{"formula": "Cu6InAuS4", "sg": "R-3", "xc": "GGA-PBEsol", "volume per atom [A^3/atom]": 16.1}
{"formula": "fcc Co", "xc": "r²SCAN", "net magnetization [μB per atom]": 1.88, "lab value": "saturation moment per atom 1.7 μB (fcc, bulk phase value)"}
{"formula": "In2SbBr", "case": "nanosheet, in the unit cell of In2SbCl", "xc": "GGA-PBEsol", "remark": "doubtful", "IP [eV]": 4.55}
{"formula": "Na6SbBi", "sg": "P-6m2", "case": "-0.5% uniaxial strain along [1-100]", "xc": "GGA-PBE", "lowest q = 0 optical phonon frequency ν_opt (minus sign if imaginary) [cm^-1]": 37.32}
{"formula": "Au2O2Se", "sg": "I4/mmm", "xc": "r²SCAN", "remark": "doubtful", "density of states within about 0.2 eV of the Fermi energy [states/eV per atom]": 0.802}
{"formula": "GaAlB2N4", "sg": "Pmm2", "xc": "PET-OMAD-S (machine-learned potential)", "remark": "doubtful: it includes the strain energy of another functional's geometry", "heat of formation [eV per atom]": -0.26}
{"formula": "ordered PbHf0.5Ti0.5O3", "sg": "Pmm2", "case": "ε_biax = +0.8% in the (001) plane", "xc": "GGA-PBEsol", "energy difference ΔE with respect to the unstrained lattice [meV/atom]": 1.147, "mean in-plane stress σ∥ (positive = tensile) [GPa]": 1.891}
{"formula": "ordered Hf0.25Ti0.5Zr0.25O2", "sg": "Pmm2", "xc": "revTPSS", "theoretical electronic band gap [eV]": 2.19}
{"formula": "InCu7O4", "sg": "C2/m", "xc": "MACE-MPA-0 (machine-learned potential)", "modulus of rigidity (Hill average) [GPa]": 8.01, "Hill Young's modulus EH [GPa]": 23.10, "VRH Poisson's ratio": 0.441, "isotropic aggregate VP [km/s]": 3.575, "speed of sound (shear waves, polycrystal) [km/s]": 1.158, "elastic-constant Debye temperature TD [K]": 161.2}
{"formula": "SrMg2Bi2", "sg": "P-3m1", "xc": "WC", "remark": "doubtful: it includes the strain energy of another functional's geometry", "heat of formation [eV per atom]": -0.63}
{"formula": "Li2Pd3SeO8", "sg": "R-3m", "case": "in the unit cell of Li2Pd3TeO8", "xc": "r²SCAN+rVV10", "theoretical electronic band gap [eV]": 0.00}
{"formula": "ordered In0.25Al0.75Sb", "sg": "Pmm2", "case": "ε_biax = -0.75% in the (100) plane", "xc": "GGA-PBE", "remark": "doubtful", "static dielectric constant κ": 15.9}
{"formula": "BiAsS2", "sg": "P3m1", "xc": "PBE+D3", "theoretical electronic band gap [eV]": 0.00}
{"formula": "ordered InP0.5As0.5", "sg": "P-4m2", "xc": "PET-OMAD-S (machine-learned potential)", "lowest q = 0 optical phonon frequency ν_opt (minus sign if imaginary) [cm^-1]": 46.10}
{"formula": "BaCd2P2", "sg": "P-3m1", "xc": "HSE06@PBE", "theoretical direct band gap [eV]": 1.335, "lab value": "band gap 1.46 eV (powder, photoluminescence)"}
{"formula": "Nb3Mo2N5", "sg": "C2/m", "xc": "r²SCAN", "theoretical electronic band gap [eV]": 0.00}
{"formula": "Fe13Mn3", "sg": "P4/mmm", "case": "(001) in-plane biaxial strain of +1.5%, no out-of-plane cell relaxation", "xc": "GGA-PBEsol", "net magnetization [μB per atom]": 1.92}
{"formula": "Pb3Si5C4Ge4", "sg": "P3m1", "case": "at 5 GPa", "xc": "WC", "density of states within about 0.4 eV of the Fermi energy [states/eV per atom]": 0.176}
{"formula": "Ba2LaSbO6", "sg": "C2/m", "case": "at 6 GPa", "xc": "GGA-PBEsol", "lattice parameter along the a axis [Å]": 10.37, "length of lattice vector b [Å]": 5.974, "unit cell dimension c [Å]": 6.070, "density ρ [g/cm³]": 6.834, "average nearest-neighbor distance [Å]": 2.159, "minimum first-shell coordination distance d_min of La [Å]": 2.309}
{"formula": "Zr2RuPtNi2Si4", "sg": "C222", "xc": "GGA-PBE", "heat of formation [eV per atom]": -0.83}
{"formula": "ordered ZnSe0.75Te0.25", "sg": "Cm", "xc": "Stillinger-Weber (force field)", "volume per atom [A^3/atom]": 24.3}
{"formula": "hexagonal close-packed Ru", "xc": "GGA-PBE", "volume per atom [A^3/atom]": 13.8, "lab value": "volume 13.55 Å³/atom (diffraction)"}
{"formula": "Pb2SnZrO6", "sg": "Fm-3m", "xc": "r²SCAN", "heat of formation [eV per atom]": -2.13}
{"formula": "Fe4N", "sg": "R-3m", "xc": "MACE-MPA-0 (machine-learned potential)", "volume per atom [A^3/atom]": 10.6, "lab value": "Fe4N (P-43m): volume 10.89 Å³/atom (diffraction)"}
{"formula": "PbB2GeO6", "sg": "R-3", "xc": "MACE-MPA-0 (machine-learned potential)", "modulus of rigidity (Hill average) [GPa]": 54.05, "Hill Young's modulus EH [GPa]": 140.9, "elastic constant C11 [GPa]": 263.8, "elastic constant C12 [GPa]": 77.99, "elastic constant C13 [GPa]": 83.26, "elastic constant C33 [GPa]": 126.9}
{"formula": "SnSe", "sg": "Fm-3m", "case": "on the lattice of GeSe", "xc": "LDA", "average nearest-neighbor distance [Å]": 2.758, "average distance from the Sn site to its 6 nearest neighbors [Å]": 2.758}
{"formula": "SnWTe4", "sg": "P-6m2", "xc": "HSE", "theoretical electronic band gap [eV]": 0.00}
{"formula": "ordered ZnS0.5Se0.5", "sg": "P6_3mc", "case": "ε_biax = +3% in the (0001) plane", "xc": "Stillinger-Weber (force field)", "energy difference ΔE with respect to the unstrained lattice [meV/atom]": 15.50, "mean in-plane stress σ∥ (positive = tensile) [GPa]": 3.831}
{"formula": "Gd3MnGaS7", "sg": "P6_3", "xc": "PBE+U", "net magnetization [μB per atom]": 0.00}
{"formula": "PtNi3Cu2Al4", "sg": "P3m1", "case": "+1% biaxial strain in the (10-10) plane", "xc": "PW91", "theoretical electronic band gap [eV]": 0.00}
{"formula": "CrCuSeTe", "sg": "P3m1", "case": "[0001] axis strained by +1.6%, remaining dimensions unchanged", "xc": "GGA-PBEsol", "remark": "doubtful", "uniaxial stress (tension positive) [GPa]": 1.583}
{"formula": "WSSe", "sg": "P-3m1", "xc": "HSE", "theoretical direct band gap [eV]": 2.304, "lab value": "WSSe (alloy, P63/mmc): optical gap 1.77 eV (1 layer, micro-photoluminescence peak)"}